DFT-HSE06 run on In3Al2P5 (I-4m2) finished: theoretical energy gap = 2.03 eV; vs experiment: In3Al2P5 (alloy, P63mc): band gap 2.23 eV (nanostructure, 300 K, photoluminescence)
DFT-PBEsol run on Be3HgTe4 (No. 215), -1.5% equibiaxial strain in (110) finished: atomic volume = 24.5 Å³/atom
DFT-PBEsol run on RbLiO (No. 216) finished: formation enthalpy = -0.95 eV/atom
r²SCANh run on zinc-blende indium nitride, at p = 7.5 GPa finished: theoretical energy gap = 0.64 eV; vs experiment: InN (zincblende, F-43m) at ambient pressure: band gap 0.61 eV (direct)
PBEsol+SOC run on FeNO2F6 (No. 65), at p = 6 GPa finished: maximum local spin moment = 2.242 μ_B, magnitude of the largest atomic orbital magnetic moment = 0.007 μ_B
PET-OMAD-S (machine-learned potential) run on magnesium ditelluride (No. 58) (remark: without LO-TO splitting) finished: highest-frequency Γ mode without LO–TO splitting = 237 1/cm
DFT-HSE06 run on CuGaSeTe (I212121) finished: atomic volume = 24.9 Å³/atom
DFT-HSE06 run on TiPtNiAl (No. 216) finished: atomic volume = 13.8 Å³/atom
DFT-PBEsol run on TiIrRhPt (Pmmm), -1.5% uniaxial strain along [100] (remark: without LO-TO splitting) finished: highest-frequency Γ mode without LO–TO splitting = 227 1/cm
PET-MAD-S 1.6 (machine-learned potential) run on PtInSi (No. 216) finished: Hill-averaged shear modulus G_H = 20.68 GPa, isotropic Young's modulus in the Voigt–Reuss–Hill (VRH) scheme = 58.67 GPa, C11 = 150.2 GPa, C12 = 104.6 GPa, C44 = 19.38 GPa, VRH Poisson's ratio = 0.418
DFT-HSE06 run on Ir3Ru (No. 221) finished: atomic volume = 13.8 Å³/atom
DFT-r2SCAN run on Si5C (P3m1), +0.8% biaxial strain in the (0001) plane finished: unit-cell parameter a = 3.626 Å, c = 8.948 Å, calculated density = 2.484 g/cm^3, mean nearest-neighbour distance = 2.137 Å, shortest center-to-vertex distance in the Si coordination polyhedron = 1.914 Å, maximum first-shell bond length around silicon = 2.341 Å
DFT-HSE06 run on K3YI6 (No. 148) finished: formation enthalpy = -1.71 eV/atom
PBEsol+D3(BJ) run on Na2ClBr (No. 123) finished: atomic volume = 22.9 Å³/atom
DFT-PBEsol run on AgCuZnSiTe4 (No. 82) finished: formation enthalpy = -0.12 eV/atom
r²SCAN+D3(BJ) run on Sn3TeSe5 (No. 146) finished: electron effective mass = 0.30 m_0
HISS+SOC run on In5GaAs2Sb4 (No. 8) (remark: doubtful: the gap is so narrow that the bands may be inverted) finished: hole effective mass (harmonic mean over directions) = 0.049 m_0
DFT (LDA) run on Mg2Sb2SeS3I2 (No. 8) finished: formation enthalpy = -0.92 eV/atom
r²SCAN+rVV10 run on Ta3NbMo2 (No. 123) finished: near-Fermi-level density of states (DOS, window half-width ≈ 0.2 eV) = 0.936 states/eV per atom
DFT-r2SCAN run on HgTl2SnI4 (No. 12) finished: mean high-frequency relative permittivity = 6.585, orientationally averaged refractive index in the long-wavelength limit = 2.566
PET-OMat-S (machine-learned potential) run on WPtGe (No. 129) finished: formation enthalpy = -0.06 eV/atom
DFT-HSE06 run on Al2TeSe4 (No. 87), at p = 1 GPa finished: theoretical smallest direct gap = 2.610 eV
PET-OMat-S (machine-learned potential) run on BaZrAs2 (No. 194) finished: C44 = 48.95 GPa, VRH Poisson's ratio = 0.266, speed of sound (longitudinal, polycrystalline) = 4.329 km s⁻¹, transverse sound velocity v_t of the polycrystalline aggregate = 2.443 km s⁻¹, Debye temperature from elastic constants = 269.1 K
DFT-PBEsol run on NaLi2P (No. 225) (remark: without LO-TO splitting) finished: highest-frequency Γ mode without LO–TO splitting = 350 1/cm
MS2 run on SrRuCuSi2 (No. 119) finished: atomic volume = 17.2 Å³/atom
DFT-r2SCAN run on In2AlNAs2 (No. 119), -0.5% equibiaxial strain in (001) finished: unit-cell parameter a = 3.942 Å, c = 16.75 Å, calculated density = 5.365 g/cm^3, mean nearest-neighbour distance = 2.341 Å, shortest center-to-vertex distance in the N coordination polyhedron = 2.255 Å, maximum first-shell bond length around nitrogen = 2.255 Å
DFT-PBEsol run on Mg5CdO6 (No. 164) finished: theoretical energy gap = 2.53 eV
DFT-r2SCAN run on Co3Al2Ge (No. 65), lattice fixed to that of Co3Ga2Ge (remark: without LO-TO splitting) finished: highest-frequency Γ mode without LO–TO splitting = 367 1/cm
DFT-PBEsol run on Ti3SbGa2N2 (No. 156) finished: near-Fermi-level density of states (DOS, window half-width ≈ 0.2 eV) = 0.527 states/eV per atom
PET-OMat-S (machine-learned potential) run on MgHgS2 (No. 122) finished: atomic volume = 24.9 Å³/atom
DFT-r2SCAN run on SrCa2As2 (No. 164) finished: unit-cell parameter a = 4.811 Å, c = 7.635 Å, calculated density = 3.447 g/cm^3, mean nearest-neighbour distance = 2.990 Å, shortest center-to-vertex distance in the Ca coordination polyhedron = 2.902 Å, maximum first-shell bond length around calcium = 3.074 Å
DFT-r2SCAN run on MgAu2Se4 (No. 88) (remark: without LO-TO splitting) finished: highest-frequency Γ mode without LO–TO splitting = 243 1/cm